Simulation summary

According to r2SCAN, a neutral Y monovacancy (VY) (next to 2 Bi, 6 Mg and 6 Y) in Mg$_{5}$Y$_{6}$Bi (space group Immm) (calculated in a cell of 24 atoms) has a mean outward shift of the defect site's first shell of neighbours of -0.097 Å and a largest shift of a host atom of 0.360 Å.

According to PET-OMat-S (machine-learned potential), a neutral Hg interstitial in YbHg (space group Pm-3m) (32-atom cell, Yb-rich) has a formation energy of 3.53 eV.

According to MACE-MPA-0 (machine-learned potential), a neutral Co monovacancy (VCo) in RuCo$_{2}$Al$_{3}$ (space group P4/mmm) (supercell size: 24 atoms, reference: pure elements) has a formation energy of 1.31 eV.

At the PBEsol level, Ag$_{7}$Cu$_{2}$ (space group C2/m) shows a density of states within about 0.4 eV of the Fermi level of 0.266 states/eV per atom, a shear modulus (Hill average) of 35.47 GPa, a Young's modulus (Hill average) of 97.28 GPa, a Poisson's ratio (Hill average) of 0.371, a longitudinal speed of sound in a polycrystal of 4.061 km/s and a transverse speed of sound in a polycrystal of 1.838 km/s.

According to r2SCAN, Hf2TaC2N (space group P3m1) has a density of states within about 0.4 eV of the Fermi level of 0.259 states/eV per atom.

According to PBEsol, a Ni-for-Pt substitution (NiPt) (4-fold site) in Ca$_{2}$Pt$_{3}$AlSi$_{4}$ (space group C222) (1-in-9 replacement) has a lattice constant a of 5.747 Å, a lattice constant b of 5.768 Å, a lattice constant c of 10.33 Å, a mean distance from the doped site to its 4 nearest neighbours of 2.443 Å and a change in volume per atom of -0.816 %.

According to LDA, a Pb-for-Al substitution (PbAl) (next to 8 Al and 4 Cu) in CuAl$_{7}$ (space group Cm) (1-in-42 replacement) (remark: doubtful: it includes the strain energy of another functional's geometry) has a substitution energy of 1.33 eV.

At the r2SCAN level, the (010) surface of La2PtGa (space group P21/m) (13.0 Å film) shows a density of states within about 0.2 eV of the Fermi level of 0.957 states/eV per atom.

In the lab, SrTeV2O8 (P-1) shows a volume of 14.86 Å³/atom (293 K, diffraction). At the r2SCAN level, SrTeV$_{2}$O$_{8}$ (space group C2/m) shows a volume of 15.6 Å³ per atom.

According to HSE06, the Tl$_{4}$InBr$_{5}$ (110) surface (space group I4/m) (film thickness 7.3 Å) has a theoretical smallest direct gap of 3.049 eV.

At the WC level, Mg$_{6}$Ga$_{5}$N (space group R-3c) shows a density of states within about 0.4 eV of the Fermi level of 0.272 states/eV per atom.

At the PBEsol level, LaPtGa$_{3}$ (space group I4mm) shows a lowest optical phonon at the zone centre (negative if imaginary) of 64.78 cm⁻¹.

At the PBEsol level, Cd substituting for Ti in C54 TiSi2 (space group Fddd) (1 in 12) shows a substitution energy of 4.16 eV.

According to PET-OMat-S (machine-learned potential), Ga substituting for Zn (next to 10 Zn) in MgNiZn11 (space group P-1) (1 in 22) (remark: doubtful) has a substitution energy of 0.26 eV.

According to HSE06+D3(BJ), a nanosheet of HfSeTe (space group Cm) (2-layer-thick film) has an electron affinity of 4.76 eV.

According to PBEsol, the (010) surface of GaTaO4 (space group Pbcn) (5.8 Å film) has a theoretical smallest direct gap of 3.661 eV.

According to r2SCAN0, a Ga-for-Al substitution (GaAl) in In$_{6}$AlN$_{7}$ (space group R3m) (1-in-4 replacement) has a theoretical widest gap near the Fermi level of 1.716 eV and a theoretical gap between filled and empty levels of 1.716 eV.

According to PBEsol, the (110) surface of LiMnF4 (space group P21/c) (8.5 Å film) has an electron affinity of 5.32 eV.

According to MACE-MPA-0 (machine-learned potential), a Sn-for-Sb substitution (SnSb) (next to 3 K and 8 Rb) in ordered Rb$_{2}$K$_{0.5}$Na$_{0.5}$Sb (space group P-6m2) (1-in-8 replacement) has a substitution energy of 1.40 eV.

At the PBEsol level, WV2IrO8 (space group Imm2) shows a density of states within about 0.4 eV of the Fermi level of 0.355 states/eV per atom, a spin polarisation near the Fermi level of 56.12 % and a largest spin moment on one atom of 0.989 μB.

According to PBEsol, a neutral O monovacancy (VO) (site 2 of 3) in Co$_{3}$Se$_{4}$O$_{10}$Cl$_{2}$ (space group C2/m) (calculated in a cell of 38 atoms) has a net spin moment of the cell of 18 μB and a largest spin moment on one atom of 2.487 μB.

According to HSE06, the (110) surface of Ru2NiAl3 (space group P4/mmm) (8.4 Å film) has a theoretical band gap of 0.00 eV.

At the r2SCAN level, a Ga-for-Zn substitution (Ga$_{Zn}$) (6-fold site) in Zn$_{2}$VO$_{4}$ (space group Imma) (1-in-8 replacement) shows a net spin moment of the cell of 5 μB and a largest spin moment on one atom of 1.065 μB.

At the r2SCAN level, the (010) surface of Pd6Cu5Ge (space group Cmmm) (18.9 Å film) shows a surface energy of 1.62 J/m².